{"compound": "rhombohedral Ni2CuSn4", "space_group": "No. 166", "system": "+2% biaxial strain parallel to (0001), zero out-of-plane strain", "method": "r²SCAN", "electronic DOS in a window of about ±0.2 eV centered on the Fermi energy [states/eV per atom]": 0.349, "strain energy [meV per atom]": 9.706, "avg. in-plane stress (+ = tension) [GPa]": 4.112}
{"compound": "monoclinic Ti2RuFeO6", "space_group": "No. 8", "method": "GGA-PBEsol", "V/N [Å^3/atom]": 14}
{"compound": "trigonal Po", "space_group": "No. 154", "method": "GGA-PBEsol", "V/N [Å^3/atom]": 36, "experiment": "Po (Pm-3m): volume 37.43 Å³/atom (283 K, diffraction)"}
{"compound": "tetragonal CaPb2Se3", "space_group": "No. 139", "method": "GGA-PBEsol", "heat of formation [eV/atom]": -1.0}